DFT results

formula  space group  case  method  computed minimum vertical gap between the valence and conduction bands [eV]  measured
ZnSc2S4  Fd-3m  on the r2SCAN structure  LC-ωPBE  6.27  band gap = 2.1 eV (powder, 300 K, optical)
gurimite (barium orthovanadate)  -  -  DFT-HSE06  5.65  optical gap = 3.57 eV (powder, diffuse reflectance edge)
Sr4V2O4(Se2O5)(SeO3)4  Fdd2  r2SCAN-optimized structure  TASK  3.31  band gap = 2.66 eV (powder, UV-vis diffuse reflectance)
Ce3Ga3Ge2O10S3  P-62c  r2SCAN-optimized structure  r2SCAN0  4.46  -
InSb2Se4Br  C2/m  structure from r2SCAN with the rVV10 vdW correction  PBE0  2.25  band gap = 1.35 eV (UV-vis diffuse reflectance)
NbS2Cl2  C2/m  structure from r2SCAN with the rVV10 vdW correction  HSE06 with spin-orbit coupling  2.40  -
K2Hg(CN)4  Fd-3m  -  PBE0  8.33  -
MnPS3 (manganese phosphorus trisulfide)  C2/m  -  DFT-r2SCAN  2.05  optical gap = 2.94 eV (with localised transitions between d levels at lower energies, at 5 K)
orthorhombic silicon diselenide  -  structure from r2SCAN with the rVV10 vdW correction  r2SCAN0  3.77  -
1:2 ordered perovskite barium magnesium tantalate  -  r2SCAN-optimized structure  PBEsol-1/2  5.38  -
red bronze KMo3O9  -  at the r2SCAN+U geometry  r2SCAN0  1.83  -
Cs2ZnSn3Se8  P212121  -  r2SCAN+rVV10, corrected for spin-orbit coupling  1.44  band gap = 2.12 eV (orthorhombic)
paramelaconite (Cu4O3)  -  r2SCAN-optimized structure  mBJ  1.21  Cu4O3 (paramelaconite, I41/amd): smallest direct gap = 1.37 eV (film, 300 K, UV-Vis-NIR transmission and reflectance)
ferrous metasilicate orthopyroxene  -  -  PBE0  4.05  -
CsCl-type CsBr  Pm-3m  on the r2SCAN+rVV10 structure  G0W0 from r2SCAN, plus r2SCAN's shift by spin-orbit coupling  7.21  band gap = 7.3 eV (CsCl type, mostly low-temperature values)
SrMg3SiN4  I4_1/a  r2SCAN-optimized structure  LC-ωPBE  9.45  -